Simulation summary

Compound & Symmetry & Method & Atomic volume [Å3/atom] & measured \\
\hline
C2O2S3 & P21 & r2SCAN+D4 & 18 & - \\
K2FeGeTe4 & C2 & r²SCAN & 37 & - \\
CrWCl6F & P42/mmc & r2SCAN+U & 24 & - \\
Cs2HgCl4 & I4/mmm & r2SCAN+rVV10 & 34 & Cs2HgCl4 (Pnma): volume = 35.76 Å³/atom (295 K, diffraction) \\
IBr2Cl5 & P1 & rVV10 & 30 & - \\
filled β-cristobalite-type CsTaN2 & Fd-3m & r2SCAN+rVV10 & 22 & - \\
Cs2FeF7 & I4/mmm & r2SCAN+U & 18 & - \\
LiLuMgSe3 & R3m & r2SCAN+rVV10 & 23 & - \\
YbBr3 & R-3 & r2SCAN+rVV10 & 33 & - \\
LuRu3BeB & P-6m2 & r²SCAN & 13 & - \\
Cu2MgAl2Te5 & C2 & r²SCAN & 29 & - \\
CsAg3S2 & R-3m & r²SCAN & 34 & CsAg3S2 (C2/m): volume = 24.09 Å³/atom (diffraction) \\